| Formula | Symmetry | System | Method | Result | experimental value |
|---|---|---|---|---|---|
| intermetallic MnNiSn | No. 63 | - | r2SCAN | density of states within about 0.4 eV of the Fermi energy 0.535 states/eV per atom; spin polarization ratio near the Fermi energy -44.45 %; largest atomic spin magnetic moment 3.896 μ_B | - |
| CuFeBr2I2 | No. 1 | (010) biaxial strain, ε = -1% | PBEsol+SOC | largest atomic spin magnetic moment 3.498 μ_B; magnitude of the largest atomic orbital magnetic moment 0.090 μ_B | - |
| intermetallic TaWCo3 | No. 9 | - | r2SCAN | enthalpy of formation 0.08 eV/atom | - |
| La3Ag2NiGa2Sn | No. 44 | - | PBEsol | V/N 22.3 A^3/atom | - |
| C6H13ClN2 | No. 36 | under an applied pressure of 3 GPa | r2SCAN+D3(BJ) | V/N 7.0 A^3/atom | C6H13ClN2 (Cmc21) at ambient pressure: volume = 8.37 Å³/atom (120 K, diffraction) |
| ScMnRuGe2 (scandium manganese ruthenium germanide) | No. 119 | - | MACE-MPA-0 (machine-learned potential) | C44 53.40 GPa; VRH Poisson's ratio 0.342 | - |
| Fr2PtH4 (francium platinum hydride) | No. 139 | - | M06-SX | calculated direct gap Eg,dir 3.566 eV | - |
| VNi6Si (vanadium nickel silicide) | No. 123 | uniaxial [100] strain of -1.6% | r2SCAN | cell parameter along the c axis 7.002 Å; mass density 8.432 g/cc; average nearest-neighbour interatomic distance 2.452 Å; shortest bond length from Si to its first coordination sphere 2.446 Å; longest Si bond length in the first coordination shell 2.478 Å; strain averaged over the two transverse directions 0.613 % | - |